NbS2 (R-3m) (at 1.5 GPa) was studied in rVV10, where its frequency of the lowest Γ-point optical mode (negative values denote imaginary frequencies) equals 209.0 cm⁻¹.

intermetallic TaMo$_{3}$ (#71) (+3% shear strain between [010] and [001]) was studied in r2SCAN, where its average nearest-neighbor distance equals 2.737 Å, its shortest Ta–neighbor distance in the first coordination shell equals 2.757 Å and its longest Ta bond length in the first coordination shell equals 2.787 Å.

Measurements on GaAl2N3 (alloy, P63mc) find a band gap of 4.87 eV (film, optical transmittance and reflectance). Within LDA, gallium aluminum nitride (GaAl$_{2}$N$_{3}$) (#71) (+1.5% biaxial strain in the (010) plane) is found to have a calculated bandgap energy of 2.47 eV.

Within rVV10, Sc$_{2}$SSe$_{2}$ (#166) is found to have a calculated bandgap energy of 1.01 eV.

When unstrained Sr2SnO4 (Cmce) is measured, the optical gap is 4.6 eV (roughly, at an unstated temperature, by optical absorption). Sr2SnO4 (Cmce) (-2% biaxial strain in the (100) plane) was studied in r2SCAN, where its calculated bandgap energy equals 3.88 eV.

Experiment gives unstrained BaSiO3 (P212121) a refractive index of 1.67. Within PBEsol, 9R-BaSiO$_{3}$ (-3% uniaxial strain along [1-100]) is found to have a frequency of the lowest Γ-point optical mode (negative values denote imaginary frequencies) of 106.8 cm⁻¹, an average ε$_{∞}$ of 3.991 and a mean long-wavelength refractive index of 1.998.

Within SCAN+rVV10, intermetallic Sc$_{3}$HfZr$_{2}$Ni$_{6}$ (#12) (remark: doubtful: the cells may differ in a second way, such as a distortion that only some of them made, so their differences needn't come from the stated change) is found to have a near-Fermi-level density of states (DOS, window half-width ≈ 0.4 eV) of 0.757 states/eV per atom.

Within HSEsol, InBNP (R3m) (at 10 GPa) is found to have a calculated smallest direct gap of 1.056 eV.

Within LDA, strontium calcium silicide (SrCa$_{2}$Si) (#123) is found to have a frequency of the lowest Γ-point optical mode (negative values denote imaginary frequencies) of 67.32 cm⁻¹.

Within OFR2, tantalum niobium vanadium carbide (Ta$_{3}$NbV$_{2}$C$_{6}$) (#99) is found to have a mean atomic volume of 10.5 Å³/atom.

lead tin zinc sulfide (PbSn$_{2}$ZnS$_{4}$) (#8) (-3% biaxial strain in the (100) plane) was studied in HSE06, where its mean atomic volume equals 25.1 Å³/atom.

Within HSE06, HfZrSi (Ima2) (remark: without LO-TO splitting) is found to have a highest phonon wavenumber at q = 0 (without LO–TO splitting) of 344 cm⁻¹.

Within r2SCAN, zirconium titanium platinum silicide (ZrTiPt$_{2}$Si$_{2}$) (#115) (-1.6% biaxial strain in the (100) plane) is found to have a mean atomic volume of 17.6 Å³/atom.

ordered CaSe$_{0.5}$Te$_{0.5}$ (#187) was studied in r2SCAN, where its isotropic shear modulus μ (Hill approximation) equals 9.39 GPa, its VRH-averaged elastic modulus E equals 25.84 GPa and its ν$_{H}$ equals 0.376.

In$_{3}$AlAs$_{2}$Sb$_{2}$ (#156) (at 6 GPa) was studied in r2SCAN, where its a-axis lattice constant equals 4.244 Å, its lattice constant c equals 14.12 Å, its volumetric mass density equals 5.765 g/cc, its average nearest-neighbor distance equals 2.573 Å, its shortest As–neighbor distance in the first coordination shell equals 2.409 Å and its longest As bond length in the first coordination shell equals 2.593 Å.

AlInSbBi (#25) was studied in LDA, where its frequency of the lowest Γ-point optical mode (negative values denote imaginary frequencies) equals 36.33 cm⁻¹.

aluminum gallium sulfide (AlGaS$_{5}$) (#82) was studied in DD-PBE0, where its calculated bandgap energy equals 2.77 eV.

Within HSE06, Tl₂SeSO₅ (#1) is found to have a calculated bandgap energy of 4.15 eV.

barium gold phosphide (BaAuP) (#194) was studied in PBEsol, where its ΔE$_{f}$ equals -0.94 eV atom⁻¹.

Sr2SnGe2 (P2/m) was studied in PBEsol, where its near-Fermi-level density of states (DOS, window half-width ≈ 0.4 eV) equals 0.394 states/eV per atom.

Within HSE06, cadmium scandium oxide (CdSc$_{2}$O$_{4}$) (#227) is found to have a calculated bandgap energy of 4.49 eV.

Within PBEsol, WNi2 (P6/mmm) is found to have a near-Fermi-level density of states (DOS, window half-width ≈ 0.2 eV) of 0.764 states/eV per atom, a mean Fermi velocity ⟨v$_{F}$⟩ of 4.343 10⁵ m/s, an isotropic shear modulus μ (Hill approximation) of 111.7 GPa, a VRH-averaged elastic modulus E of 295.8 GPa, a c$_{11}$ of 466.4 GPa and a c$_{12}$ of 223.7 GPa.

In experiments on BeS (sphalerite, F-43m), the formation enthalpy is -56.1 kcal/mol (powder). beryllium sulfide (BeS) (#136) was studied in TM, where its ΔE$_{f}$ equals -1.05 eV atom⁻¹.

Within HSE06+BSE, lutetium silver fluoride (LuAgF$_{4}$) (#123) (remark: doubtful) is found to have an E$_{b}$^exc of the direct-exciton ground state of 1.986 eV.

cadmium antimonide (CdSb$_{2}$) (#98) (+1.5% biaxial strain in the (110) plane, other dimensions held) was studied in r2SCAN (remark: without LO-TO splitting), where its highest phonon wavenumber at q = 0 (without LO–TO splitting) equals 175 cm⁻¹.

Within WC, potassium gold selenide (KAuSe$_{2}$) (#127) (-3% biaxial strain in the (100) plane) is found to have a calculated bandgap energy of 0.84 eV.

ordered ScP$_{0.25}$As$_{0.75}$ (#65) was studied in r2SCAN, where its mean atomic volume equals 20.1 Å³/atom.

Within mBEEF, RbScGeBr$_{3}$Cl$_{3}$ (#1) is found to have a mean atomic volume of 33.7 Å³/atom.

Within r2SCAN-L, BaInBO3F2 (P63/m) is found to have a CBM effective mass of 0.52 m_e.

Within PBEsol, ordered V$_{3}$Mo$_{0.5}$W$_{1.5}$ (#38) (remark: without LO-TO splitting) is found to have a highest phonon wavenumber at q = 0 (without LO–TO splitting) of 301 cm⁻¹.

ordered Sn$_{0.25}$Ge$_{0.75}$ (#115) (+0.5% biaxial strain in the (001) plane) was studied in HSE06, where its near-Fermi-level density of states (DOS, window half-width ≈ 0.2 eV) equals 0.012 states/eV per atom.

Within GLLB-SC, barium calcium zinc selenide (BaCaZnSe$_{3}$) (#63) is found to have a calculated bandgap energy of 3.54 eV.